{"formula": "FeO", "sg": "P4₂/mmc", "case": "lattice parameters set to CuO values", "xc": "LDA+U", "largest on-site spin moment [μB]": 3.432, "experiment": "FeO (Fm-3m): ordered moment = 4.03 μB (for Fe, for the composition Fe₀.₉₉O, at 8 K, by neutron diffraction, on a powder)"}
{"formula": "Sr2NiO2F2", "sg": "I4/mmm", "xc": "HSE06", "largest on-site spin moment [μB]": 0.002}
{"formula": "CaRuO4", "sg": "I41/a", "case": "+0.5% biaxial strain in the (001) plane", "xc": "vdW-DF-cx", "largest on-site spin moment [μB]": 0.928}
{"formula": "Fr2MoCuI6", "sg": "Fm-3m", "case": "at 1.5 GPa", "xc": "BEEF-vdW", "remark": "not the ground state", "largest on-site spin moment [μB]": 2.511}
{"formula": "CoSnF₆", "sg": "R3̄", "xc": "PBEsol", "largest on-site spin moment [μB]": 2.628}
{"formula": "double perovskite Ba₂MnWO₆", "sg": "Fm3̄m", "xc": "WC", "remark": "not the ground state", "largest on-site spin moment [μB]": 4.508, "experiment": "ordered moment = 4.5 μB (for Mn, give or take 0.1, at 2 K, by neutron diffraction, on a powder)"}
{"formula": "Li2NiO2", "sg": "P-3m1", "xc": "LDA", "largest on-site spin moment [μB]": 1.502}
{"formula": "ilmenite-type MnNiO₃", "xc": "r2SCAN", "largest on-site spin moment [μB]": 2.555, "experiment": "ordered moment = 2.2 μB (for Mn, neutron diffraction)"}